Formula & Symmetry & System & Functional & Remark & Highest zone-center phonon [cm⁻¹] & lab value \\
\hline
Ga₃PAs₂ & Cmc2₁ & - & r2SCAN meta-GGA & without LO-TO splitting & 366 & - \\
Sr₃GaPO₃ & P6₃/mmc & - & SevenNet-0 (machine-learned potential) & without LO-TO splitting & 680 & - \\
Cd₂Hg₂ZnSe₅ & Cm & - & GGA-PBEsol & without LO-TO splitting & 208 & - \\
As₂SSe₂ & R3̄m & biaxially strained by -1.5% in the (0001) plane & DFT-LDA & without LO-TO splitting & 272 & - \\
Rh₃Sn & I4/mmm & - & HSE06 hybrid DFT & without LO-TO splitting & 229 & - \\
ZrPtAg & I4mm & - & MACE-MPA-0 (machine-learned potential) & without LO-TO splitting & 185 & - \\
hexagonal MoTe₂ & - & - & DFT-LDA & without LO-TO splitting & 296 & highest zone-centre phonon = 290 cm⁻¹ (micro-Raman) \\
Sc₆In₂O & Fm3̄m & - & GGA-PBEsol & without LO-TO splitting & 427 & - \\
BiTeS & C2/m & - & PET-OMAD-S (machine-learned potential) & without LO-TO splitting & 210 & - \\
Sc₂PdAu₃ & P4mm & - & r2SCAN meta-GGA & without LO-TO splitting & 240 & - \\
TaNbMo6 & P4/mmm & +2% biaxial strain in the (100) plane & PET-MAD-S 1.6 (machine-learned potential) & without LO-TO splitting & 226 & - \\
In₃GaAl₂Sb₆ & Pmm2 & - & r2SCAN meta-GGA & without LO-TO splitting & 306 & - \\
KCuO & I4/mmm & - & HISS & without LO-TO splitting & 617 & - \\
MgCdHg4Te6 & P3m1 & +1% biaxial strain in the (0001) plane & GGA-PBEsol & without LO-TO splitting & 250 & - \\
WRuIr₂ & I4̄m2 & - & PET-OMat-S (machine-learned potential) & without LO-TO splitting & 174 & - \\
Zr₂PdSb₃ & P4̄m2 & - & HISS & without LO-TO splitting & 201 & - \\
Ta₂WVP₄ & P6̄m2 & - & SevenNet-l3i5 (machine-learned potential) & without LO-TO splitting & 442 & - \\
Rb₂ZnCl₂Br₂ & I4/mmm & - & HISS & without LO-TO splitting & 189 & - \\
FeB & Cmcm & biaxially strained by +1.2% in the (001) plane & HSE06 hybrid DFT & doubtful: the cells may be in different spin or electronic states, so their differences needn't come from the stated change; without LO-TO splitting & 895 & - \\
NaCd2AlSe4 & I-4 & at 2 GPa & GGA-PBEsol & without LO-TO splitting & 365 & - \\
Cd₂ZnTe₃ & P3m1 & biaxially strained by +1% in the (0001) plane & Stillinger-Weber (force field) & without LO-TO splitting & 259 & - \\
CdY₂Ag & P4/mmm & biaxially strained by +2.4% in the (001) plane & r2SCAN meta-GGA & without LO-TO splitting & 148 & - \\
Ge₇SSe₅Te & R3m & - & PET-OMat-S (machine-learned potential) & without LO-TO splitting & 246 & - \\
PbYAgS2Se & Cmcm & on the lattice of BaYAgS2Se & CAM-B3LYP & without LO-TO splitting & 278 & - \\
TaRhCu2 & I4/mmm & - & GGA-PBEsol & without LO-TO splitting & 238 & - \\
Zr2Ti2PbSb & I4mm & - & HSE06 hybrid DFT & without LO-TO splitting & 298 & - \\
Au₄Si & I4̄2m & - & PET-OMat-S (machine-learned potential) & without LO-TO splitting & 297 & - \\
VIr₂Zn & P4/mmm & under 2 GPa & PET-MAD-S 1.6 (machine-learned potential) & without LO-TO splitting & 305 & - \\
MgV₂Rh₃ & P4/mmm & - & GGA-PBEsol & without LO-TO splitting & 291 & - \\
NbCo₂Cu & Fm3̄m & biaxially strained by +1.5% in the (001) plane & PET-OMAD-S (machine-learned potential) & without LO-TO splitting & 238 & - \\
MgSbO3 & R-3 & on the lattice of MgBiO3 & r2SCAN meta-GGA & without LO-TO splitting & 580 & - \\
YPt₂B₂C & I4/mmm & - & GGA-PBEsol & without LO-TO splitting & 1367 & - \\